HSE06@PBE gives an atomically thin sheet of ZnSiCl6 a calculated energy gap of 5.28 eV.
PET-OMat-S+D3(BJ) (machine-learned potential) predicts that Ta on the Hf site (Ta(Hf)) (site 2 of 2) in Hf3ZrO8 in I-42m (substituted fraction x = 1/12) has a substitution energy E_sub of 2.43 eV.
In the lab, GaPO4 (C2221) shows a = 6.967, b = 6.967, c = 6.866 Å (diffraction, on the paper's own axes) and a density of 3.26 g/cm³ (orthorhombic (pseudotetragonal), metastable modification, X-ray density). DFT (PBEsol) gives GaPO4 in C2221 a length of lattice vector a of 7.004 Å, a unit-cell edge length b of 7.029 Å, a c-axis length of 6.954 Å, a density of 3.195 g cm⁻³, an average distance from each atom to its closest neighbor of 1.589 Å and a Ga–neighbour distance averaged over the 4 closest atoms of 1.827 Å.
DFT (PBEsol) predicts that the zirconium(IV) sulfide(100) surface in Pca2_1 (film thickness 6.4 Å) has an E_vac − E_CBM of 3.13 eV.
DFT (r2SCAN) predicts that the InGa2Sb3(010) surface in Cm (film thickness 13.5 Å) has a surface energy σ of 0.53 J m⁻².
MACE-MPA-0 (machine-learned potential) predicts that Zn2InAl3O8 in Cm has an enthalpy of formation of -2.40 eV/atom.
PBE0@PBE predicts that the Mg3Zn2O5(001) surface in Immm (film thickness 22.7 Å) has an IP of 7.56 eV.
DFT (LDA) predicts that Al on the Cd site (Al(Cd)) in CsNiCl3-type caesium cadmium bromide (substituted fraction x = 1/6) (remark: doubtful: it includes the strain energy of another functional's geometry) has a substitution energy E_sub of 0.40 eV.
DFT (PBEsol) gives a neutral In self-interstitial (In(i)) in Au2In3Sn in R3m (periodic cell with 24 atoms) (remark: doubtful) a D(E) averaged from about 0.4 eV below to about 0.4 eV above E_F of 0.329 states/eV per atom.
DFT (LDA) predicts that the Cu3Sn(0001) surface in P6_3/mmc (film thickness 6.3 Å) has an E_vac − E_F of 4.86 eV.
DFT (PBEsol) gives an atomically thin sheet of Mo3SSe3Te2 (remark: doubtful) an E_vac − E_CBM of 3.84 eV.
DFT (PBEsol) predicts that the PbBi(110) surface in P4/mmm (film thickness 5.0 Å) has a D(E) averaged from about 0.2 eV below to about 0.2 eV above E_F of 0.471 states/eV per atom.
DFT (PBEsol) gives a neutral Si vacancy (site 2 of 2) in GeSi2N4 in P21/m (28-atom cell, from the pure elements) a formation energy E_f of 11.85 eV.
DFT (r2SCAN) gives the (10-11) surface of Ga3Ge2 in R-3m (10.5 Å film) a D(E) averaged from about 0.2 eV below to about 0.2 eV above E_F of 0.371 states/eV per atom.
WC gives neutral Sn on the Si site (Sn(Si)) in SnSi4C5 in I-4 (periodic cell with 30 atoms) a calculated largest gap near E_F of 1.489 eV and a calculated energy gap between occupied and unoccupied states of 1.489 eV.
MACE-MPA-0 (machine-learned potential) predicts that Ba2ZrSnO6 in Fm-3m has an atomic volume of 15.0 Å³/atom.